crystal; symmetry; expt.; functional; result
Ir₂NbTa₅; #115; -; DFT-r2SCAN; "modulus of rigidity 132 GPa; Young modulus 338 GPa; Poisson's ratio (μ) 0.28; density 16.9 g/cm^3; B 256 GPa; universal anisotropy 0.50"
La2MgGa3; Fmmm; -; DFT-r2SCAN; "ρλ product along the least favorable axis 32.0 ×10⁻¹⁶ Ω m²; charge-current spin polarization Pj 12 %"
BaPd2AuP; P4/nmm; -; DFT-r2SCAN; "Ba 5d partial density of states at the Fermi level per eV per Ba atom 0.36; Pd 4d partial density of states at the Fermi level per eV per Pd atom 0.66; Au 5d partial density of states at the Fermi level per eV per Au atom 0.088; P 3p partial density of states at the Fermi level per eV per P atom 0.57"
Mo₄Zr₉B; #194; -; DFT-r2SCAN; "⟨q_Bader⟩(Zr) 0.83 e; ⟨q_Bader⟩(Mo) -1.31 e; ⟨q_Bader⟩(B) -2.25 e"
La2Rh2Al; Cmce; -; DFT-r2SCAN; "optical reflectivity R at 450 nm 53 %; optical reflectivity R at 550 nm 50 %; optical reflectivity R at 633 nm 52 %; optical reflectivity R at 650 nm 52 %"
MnKAs₂O₇; #2; -; r2SCAN+U; "per-atom electron population of the occupied K(3p) states 6.0; normalized first moment of the occupied K 3p projected density of states about the VBM -11.88 eV; per-atom electron population of the occupied Mn(3d) states 4.8; normalized first moment of the occupied Mn 3d projected density of states about the VBM -3.42 eV; per-atom electron population of the occupied As(4s) states 0.5; normalized first moment of the occupied As 4s projected density of states about the VBM -9.37 eV"
CuBa₂O₂F₂; #139; -; DFT-r2SCAN; bulk modulus 88 GPa
UTlNaSe₃; #11; -; DFT-HSE06; calculated minimum direct energy gap 1.76 eV
Al₂₀V₂Sc; #227; volume = 16.56 Å³/atom (diffraction); DFT-r2SCAN; cell volume per atom 16 Å^3/atom
MgSc2Br6; C2/m; -; r2SCAN+rVV10; "hole eff. mass (a direction) 2.0 m_0; hole effective mass along [010] 2.2 m_0"
Au₃Mg₂Sc; #123; -; DFT-r2SCAN; "width of the hyperbolic region 0.00 eV; interband ε2 averaged over 800–2500 nm 39"
Al₁₂RhY₄; #229; -; DFT-r2SCAN; "real part of the relative permittivity at 633 nm 3.3; ε″(633 nm) 24"
IrRhB; #43; -; DFT-r2SCAN; "principal EFG component Vzz at the Rh site 5.44 ×10²¹ V/m²; Rh-site field-gradient asymmetry parameter 0.71; principal EFG component Vzz at the B site -0.63 ×10²¹ V/m²; B-site field-gradient asymmetry parameter 0.75; magnitude of CQ(B) 0.620 MHz; highest zero-field quadrupole resonance frequency of the B nuclei 0.338 MHz"
Gd₂Te₄SO₁₄; #2; -; DFT-r2SCAN; "per-atom electron population of the occupied Gd(5d) states 1.1; normalized first moment of the occupied Gd 5d projected density of states about the VBM -3.14 eV; per-atom electron population of the occupied Gd(4f) states 7.1; normalized first moment of the occupied Gd 4f projected density of states about the VBM -2.51 eV; per-atom electron population of the occupied Te(5s) states 1.4; normalized first moment of the occupied Te 5s projected density of states about the VBM -7.88 eV"
ZnAg₂Pt₅B₂; #127; -; DFT-r2SCAN; "nearest-neighbour bond length d(Pt–B) 2.18 angstrom; nearest-neighbour bond length d(Ag–B) 2.56 angstrom; nearest-neighbour bond length d(Pt–Zn) 2.66 angstrom"
C12H9ClN2O; P-1; -; r2SCAN+rVV10; "per-atom electron population of the occupied C(2p) states 2.7; normalized first moment of the occupied C 2p projected density of states about the VBM -5.16 eV; per-atom electron population of the occupied H(1s) states 0.7; normalized first moment of the occupied H 1s projected density of states about the VBM -6.27 eV; per-atom electron population of the occupied O(2p) states 4.7; normalized first moment of the occupied O 2p projected density of states about the VBM -3.18 eV"
Zn₅Au₅Sr₂; #47; -; DFT-r2SCAN; "per-atom electron population of the occupied Au(5d) states 9.8; gold 5d band centre (filled states only, Fermi level at zero) -4.89 eV; per-atom electron population of the occupied Zn(3d) states 10; zinc 3d band centre (filled states only, Fermi level at zero) -7.65 eV"
GeAsP; #1; -; r2SCAN+rVV10; "electron effective mass in a direction tilted 7 degrees from the c axis 0.20 m_0; electron effective mass at 6° from [110] 0.23 m_0; electron effective mass at 9° from [11̄0] 0.48 m_0"
Zn₅PdIr₂Mg₂; #127; -; DFT-r2SCAN; "real part of the relative permittivity at 633 nm -6.3; ε″(633 nm) 13"
KAcO2; R-3m; -; r2SCAN with spin–orbit coupling; r2SCAN Eg w/ SOC 3.50 eV
Nb2W2Mo3; C2/m; -; DFT-r2SCAN; ρλ product along the least favorable axis 9.94 ×10⁻¹⁶ Ω m²
CoNiCa₂N₂; #136; -; DFT-r2SCAN; "optical absorption per unit volume of a small spherical particle in water between 400 and 700 nm 22 μm²/μm³; optical absorption per unit volume of a small spherical particle in water between 700 and 1350 nm 7.6 μm²/μm³"
Al₃AgCa; #63; -; DFT-r2SCAN; formation energy from the elements -0.3 eV/atom
SnCuF₆; #2; -; DFT-HSE06; largest magnitude of the magnetisation integrated over one Cu-centred atomic sphere 0.85 μB